DFT-r2SCAN gives AlB$_4$N$_5$ in #160 (+0.5% biaxial strain parallel to (0001)) a (0001) out-of-plane strain of -0.098 %. DFT-HSE06 gives monoclinic RbK2InCl4 in P2/m, no. 10 (+0.75% (001) biaxial strain) a calculated VBM–CBM gap of 4.31 eV. rMS-RPBEl predicts that HfPdAgCd in #216 has a density of states within about 0.2 eV of the Fermi energy of 0.618 states/eV per atom and a Fermi-surface average of v$_F$ of 4.812 10⁵ m/s. HSE12s gives SrFe$_2$Sb$_2$ in #164 (remark: doubtful: it relaxed to a cell whose proportions differ from the given one's by over 8%) a density of states within about 0.2 eV of the Fermi energy of 0.290 states/eV per atom, a near-E$_F$ spin polarization of -21.75 % and a largest on-site spin moment of 3.626 Bohr magnetons. Experimentally, CdTe (F-43m) has a volume of 34.01 Å³/atom (diffraction). PET-OMAD-S+D3(BJ) (machine-learned potential) gives sphalerite-type cadmium telluride a V/N of 33.0 A^3/atom. DFT-PBEsol gives AuCu$_3$In$_2$ in #38 an E$_{form}$ of -0.02 eV/atom. PBE0 gives Ba$_2$CN$_2$BrI in #8 (at 6 GPa) a calculated lowest direct bandgap of 5.742 eV. PET-OMAD-S (machine-learned potential) gives ordered LiMg$_{0.5}$Zn$_{0.5}$ in #225 an E$_{form}$ of -0.09 eV/atom. DFT (LDA) predicts that TaAs2 in P6222 has an E$_{form}$ of -0.18 eV/atom. HISS+SOC predicts that YTiNi4Ga2 in P-6m2 has a calculated VBM–CBM gap of 0.00 eV. DFT (LDA) predicts that Al3P2As in I-4m2 (+0.5% biaxial strain in the (110) plane) has a V/N of 20.9 A^3/atom. DFT-HSE06 gives Zn5STe4 in Imm2 a conduction-band effective mass of 0.14 mₑ.